Computed values

At the DFT (PBEsol) level, ordered Hf0.5Ti0.5Si2 [Amm2] (+0.75% uniaxial strain along [100]) shows a V/N of 15 Å3/atom.

At the mBJ level, SnO2 [P42/nmc] shows an electron effective mass m* of 0.25 m_0. As measured, SnO2 (P42/mnm) has an electron mass of 0.3 m_e (density-of-states).

According to DFT (PBEsol), Sn3SiGe5C9 [P31m] (+2% biaxial strain in the (0001) plane, other dimensions held) has a mean nearest-neighbor separation of 1.999 Å, a distance from germanium to the closest atom in its first coordination shell of 1.952 Å and a d_max from Ge to its first coordination shell of 2.086 Å.

At the DFT (PBEsol) level, Ta2NbN3 [P-62m] (-0.5% biaxial strain in the (0001) plane) shows a DOS near E_F (about ±0.4 eV) of 0.079 states/eV per atom, a total energy per atom referenced to zero strain of 1.357 meV atom⁻¹ and an average in-plane stress (σ_xx + σ_yy)/2 (tensile > 0) of -4.180 GPa.

At the DFT (PBE) level, GeSi2O6 [C222] (+1% uniaxial strain along [100]) (remark: doubtful) shows a directional harmonic mean hole mass ⟨1/m_h*⟩⁻¹ of 2.779 m_0.

According to DFT (PBE), tetragonal CsO2 (at 2 GPa) has a DOS near E_F (about ±0.2 eV) of 2.138 states/eV per atom, a Fermi velocity averaged over the Fermi surface of 0.943 10⁵ m/s, an intraband plasma frequency ω_p (isotropic average) of 1.833 eV, a basal-plane Drude plasma energy ħω_p of 1.416 eV, an ω_p ∥ c of 2.463 eV and an orientationally averaged ρλ figure of merit of 13.91 10⁻¹⁶ Ω m².

According to PBE0@PBE, chalcopyrite AgGaS2 (+3% biaxial strain in the (001) plane, other dimensions held) has a calculated smallest valence-to-conduction band gap at the same k-point of 2.514 eV. As measured, unstrained AgGaS2 (I-42d) has a band gap of 2.75 eV (298 K).

According to HSE06@PBE, Al2SiO5 [C2/c] has a calculated smallest valence-to-conduction band gap at the same k-point of 7.432 eV. Experiment gives Al2SiO5 (Pnma) a band gap of 9.1 eV (single crystal, XPS valence edge plus core-level electron energy loss onset).

At the DFT (PBE) level, SnSi11 [Cm] shows a formation energy per atom of 0.0 eV/atom.

At the DFT (PBEsol) level, LaCuOSe [P4/nmm] (-1.6% biaxial strain in the (001) plane) (remark: without LO-TO splitting) shows a highest-frequency Γ mode without LO–TO splitting of 456 1/cm.

According to revPBE, MoAu7 [Im-3m] has a formation energy per atom of 0.3 eV/atom.

At the DFT (PBE) level, naquite (FeSi) (+1% biaxial strain in the (111) plane, other dimensions held) shows a total energy per atom referenced to zero strain of 3.445 meV atom⁻¹ and an average in-plane stress (σ_xx + σ_yy)/2 (tensile > 0) of 5.027 GPa.

According to DFT (PBE), a sheet of ScBiSb2Se2Te4 (+3% uniaxial strain along a shortest lattice vector) has a directional harmonic mean hole mass ⟨1/m_h*⟩⁻¹ of 0.975 m_0, a total energy per atom referenced to zero strain of 4.847 meV atom⁻¹ and a σ_2D (uniaxial, tensile positive) of 1.655 N/m.

According to PET-OMAD-S (machine-learned potential), ordered ZnGe0.5Si0.5N2 [P21] has a V/N of 11 Å3/atom.

At the MACE-MPA-0 (machine-learned potential) level, Fe5CoNi2B8 [Pm] shows a formation energy per atom of -0.3 eV/atom.

At the DFT (r2SCAN) level, Sr2TiRuO6 [I4/m] shows a DOS near E_F (about ±0.2 eV) of 0.218 states/eV per atom, a degree of spin polarisation around E_F of -100 % and a max. atomic spin moment m_s of 1.458 μ_B.